DFT results

[r2SCAN] trigonal Ga4AlBSb6 [P3m1]: lowest ω_opt(Γ) (< 0 if imaginary) = 31.89 cm-1
[PBEsol] orthorhombic MgPb4SeTe4 [Imm2], same cell size and shape as MgHg4SeTe4 (remark: without LO-TO splitting): highest-frequency Γ mode without LO–TO splitting = 487 cm-1
[HSE06] rock-salt ScN, biaxially strained by +1.5% in the (110) plane: calculated minimum vertical band gap = 1.911 eV, total energy per atom referenced to zero strain = 7.891 meV per atom, average of the two in-plane principal stresses (tension taken as positive) = 7.287 GPa; vs experiment: unstrained ScN (rock-salt, Fm-3m): smallest direct gap = 2.1 eV
[PBEsol] rhombohedral Al2B3N5 [R3m], biaxially strained by -0.75% in the (0001) plane: volume = 7.6 Å^3/atom
[LDA] orthorhombic Co4GaSn3 [Pmmm] (remark: doubtful: it includes the strain energy of another functional's geometry): heat of formation = 0.16 eV atom⁻¹
[r2SCAN+D3(BJ)] Mg2BrI3 [Pm], +3% uniaxial strain along [010]: volume = 33.2 Å^3/atom
[PBEsol] WFe2Ni [P4/mmm], at 7.5 GPa: volume = 11.1 Å^3/atom
[r2SCAN] monoclinic Cu2ZrTe3 [C2/m]: a = 20.55 Å, b-axis lattice constant = 4.092 Å, c-axis length = 7.359 Å, density ρ = 6.536 g/cc, mean NN distance = 2.619 Å, interaxial angle β in the conventional cell = 99.18 degrees
[HSE06] orthorhombic Sr2Cu2Al [Immm] (remark: without LO-TO splitting): highest-frequency Γ mode without LO–TO splitting = 277 cm-1
[PBEsol] Mg4SSe3 [I-42m] (remark: without LO-TO splitting): highest-frequency Γ mode without LO–TO splitting = 321 cm-1
[PET-MAD-S 1.6 (machine-learned potential)] Sr2CuO3 [Immm], -2% uniaxial strain along [001]: total energy per atom referenced to zero strain = 3.148 meV per atom, uniaxial stress σ (positive in tension) = -3.589 GPa
[LDA] chalcopyrite CuInS2: lowest ω_opt(Γ) (< 0 if imaginary) = 75.77 cm-1
[mTASK] Cs2Rb2BeAsP [R3m], +2.25% biaxial strain in the (0001) plane: calculated Eg = 3.76 eV
[MACE-MPA-0 (machine-learned potential)] tetragonal ZrNbCB [P4/mmm]: C44 = 148.9 GPa, ν_VRH = 0.237, longitudinal sound velocity vl (polycrystalline) = 8.280 km s⁻¹, transverse wave speed cT in a polycrystalline solid = 4.861 km s⁻¹, θD from elastic constants = 682.9 K
[r2SCAN+rVV10] trigonal Au2CrO2 [P-3m1], biaxially strained by +1% in the (0001) plane: spin polarisation in the vicinity of the Fermi level = 85.14 %, largest local spin magnetic moment μ_spin = 2.424 μ_B, total energy per atom referenced to zero strain = 2.318 meV per atom, average of the two in-plane principal stresses (tension taken as positive) = 2.892 GPa
[PBEsol] tetragonal Al2CO [I-42d], uniaxial [100] strain of -1%: lowest ω_opt(Γ) (< 0 if imaginary) = 263.2 cm-1, lattice thermal conductivity at room temperature, averaged over x, y and z = 44.23 W m-1 K-1, 300 K lattice thermal conductivity (LTC) transverse to the c axis = 42.08 W m-1 K-1, c-axis component of the lattice thermal conductivity tensor at room temperature = 48.55 W m-1 K-1, isotopically pure lattice thermal conductivity κ_pure at room temperature, averaged over x, y and z = 44.30 W m-1 K-1
[HSE12s] orthorhombic ordered RbKSe0.5S0.5 [Pmn21]: me* = 0.30 m_e
[HSE06] Sc3InN4 [I4/mmm]: calculated minimum vertical band gap = 1.793 eV
[r2SCAN] Cd2Mg2S3Se [Pmm2], at 1 GPa: volume = 24.4 Å^3/atom
[PET-OMat-S+D3(BJ) (machine-learned potential)] monoclinic Li2AcAlSe3S [Cm]: lowest ω_opt(Γ) (< 0 if imaginary) = 74.37 cm-1
[SOGGA11] cubic IrPdCuAl [F-43m] (remark: without LO-TO splitting): highest-frequency Γ mode without LO–TO splitting = 276 cm-1
[SevenNet-0 (machine-learned potential)] triclinic Ge4S5O3 [P1]: bulk modulus K = 20 GPa
[PBEsol] rhombohedral ordered Mg0.2Cd0.2Zn0.6Te [R3m]: volume = 30.2 Å^3/atom
[PET-OMat-S (machine-learned potential)] orthorhombic ordered Mg0.5Cd0.5Se [Pmmn]: volume = 22.4 Å^3/atom
[r2SCAN+rVV10] hexagonal Zr4InB2Se [P-6m2] (remark: doubtful: it includes the strain energy of another functional's geometry): heat of formation = -0.90 eV atom⁻¹
[r2SCAN+D3(BJ)] rhombohedral TeS2 [R-3m]: lowest ω_opt(Γ) (< 0 if imaginary) = 40.31 cm-1
[CHGNet 0.3.0 (machine-learned potential)] orthorhombic FeB [Cmcm]: volume = 8.0 Å^3/atom; vs experiment: FeB (Pnma): volume = 8.23 Å³/atom (300 K, diffraction)
[MACE-MPA-0 (machine-learned potential)] trigonal RbAg3TeSe [P3m1]: bulk modulus K = 12 GPa
[r2SCAN] monoclinic Si3C2 [Cm], biaxially strained by -1.6% in the (001) plane: d_max from Si to its first coordination shell = 2.346 Å, strain component in the direction normal to (001) = 1.198 %
[HSE06] orthorhombic SrPb4Se4S [Immm]: heat of formation = -0.93 eV atom⁻¹
[PBEsol] cubic ScNbO4 [F-43m]: me* = 0.99 m_e
[LAK] tetragonal ordered La2YSn0.5Si0.5C [I4/mmm]: heat of formation = -0.48 eV atom⁻¹